Calculated properties

AgAl [R3̄m], neutral Ag antisite on the Al site, 32-atom supercell, Ag-rich conditions by DFT (PBEsol) → ΔE_f -0.23 eV
rutile MoO₂ [P4₂/mnm], (100) surface, d_slab = 9.3 Å by DFT (PBE) → work function 4.71 eV; vs expt.: MoO2 (P21/c): work function 5.9 eV (photoemission spectroscopy)
Ti₃CN₂ [Immm], (010) surface, d_slab = 6.3 Å by DFT-LDA (remark: doubtful: it includes the strain energy of another functional's geometry) → surface energy σ 1.79 J m⁻²
CoAgIr [Imm2] by DFT (PBEsol) → unit-cell edge length a 2.692 angstrom, cell length b 3.531 angstrom, lattice parameter c 8.844 angstrom, density 14.18 g/cc, average distance from each atom to its closest neighbor 2.552 angstrom, minimum nearest-neighbour distance 2.483 angstrom
Al₃Zn [Pm3̄m] by DFT (PBE) → unit-cell edge length a 4.021 angstrom, density 3.738 g/cc, average distance from each atom to its closest neighbor 2.843 angstrom, minimum nearest-neighbour distance 2.843 angstrom
InSn [C2/m], (010) surface, d_slab = 11.5 Å by PET-OMat-S (machine-learned potential) → surface energy σ 0.36 J m⁻²
4H-Cu [P63/mmc], (0001) surface, 14.5 Å film by PBEsol+D3(BJ) (remark: doubtful: the k-mesh, or the interpolation on it, may be too coarse) → surface energy σ 2.68 J m⁻²; vs expt.: Cu (Fm-3m): mean surface energy 1.7 J/m² (approximate, solid-vapour)
chalcopyrite AgGaSe₂, (110) surface, d_slab = 6.4 Å by DFT (PBE) → E_vac − E_CBM 4.11 eV
Sn2SeTe [C2/m], sheet, 1 layer by HSE06@PBE → ionisation energy 4.30 eV
In₄AlP₅ [R3m], (112̄0) surface, d_slab = 4.1 Å by DFT (PBEsol) → calculated VBM–CBM gap 1.88 eV; vs expt.: Al0.2In0.8P (P63mc): band gap 1.8 eV (nanostructure, 300 K, broad cathodoluminescence peak assigned to the shell)
InGa₃Al₂N₆ [Cm] by DFT (PBE) → unit-cell edge length a 16.89 angstrom, cell length b 3.236 angstrom, lattice parameter c 5.282 angstrom, density 5.314 g/cc, average distance from each atom to its closest neighbor 1.940 angstrom, angle between the a and c axes of the conventional cell 90.05 degrees
SnPbSTe [Cm], (010) surface, d_slab = 8.8 Å by WC → E_vac − E_CBM 3.66 eV
marcasite FeTe₂ [Pnnm], (001) surface, d_slab = 7.7 Å by DFT (PBE) (remark: doubtful: it includes the strain energy of another functional's geometry) → surface energy σ 1.20 J m⁻²
AlBNAs [Cm], (010) surface, d_slab = 3.9 Å by PET-MAD-S 1.6 (machine-learned potential) → surface energy σ 1.65 J m⁻²
orthorhombic tridymite (SiO2) [C2221] by PBEsol+D3 → calculated VBM–CBM gap 6.20 eV; vs expt.: SiO2 (quartz, P3121): band gap 9.0 eV (approximate)
PbFCl [Pmmn], neutral Cl monovacancy, -2% biaxial (100) strain, 24-atom supercell, elemental reference states by DFT (PBEsol) → ΔE_f 3.51 eV
Ti₃Co₃SiGe₂ [P6̄] by DFT (PBEsol) → formation energy -0.73 eV per atom
TaVN₂ [P6̄m2], (112̄0) surface, d_slab = 5.7 Å by DFT (PBE) → surface energy σ 2.85 J m⁻²
PdPtSi₂ [Pmn2₁], (100) surface, d_slab = 5.4 Å by r2SCAN meta-GGA (remark: doubtful: it includes the strain energy of another functional's geometry) → surface energy σ 1.48 J m⁻²
HfNb3Al2C2 [P3m1], neutral Al vacancy (next to 6 Al and 6 Nb), 32-atom cell, from the pure elements by r2SCAN meta-GGA → ΔE_f 3.13 eV
CdZn₃O₄ [P3m1], (112̄0) surface, d_slab = 8.2 Å by PBE+D3 (remark: doubtful: it includes the strain energy of another functional's geometry) → surface energy σ 1.03 J m⁻²
TiZr [Pmmn], (100) surface, d_slab = 7.6 Å by DFT (PBEsol) → average distance from each atom to its closest neighbor 2.839 angstrom, distance between the top and bottom atomic planes of the slab 6.096 angstrom, minimum nearest-neighbour distance 2.742 angstrom
Nb₂CO [R3̄m], neutral C monovacancy, 28-atom supercell by DFT (PBEsol) → mean radial shift ⟨Δr⟩ of the defect's first neighbours (negative if inward) -0.107 angstrom, largest displacement magnitude among host-lattice atoms 0.150 angstrom
HfZrTi₂N₂ [Cmmm], (100) surface, d_slab = 7.0 Å by DFT (PBEsol) → DOS near E_F (about ±0.2 eV) 0.695 states/eV per atom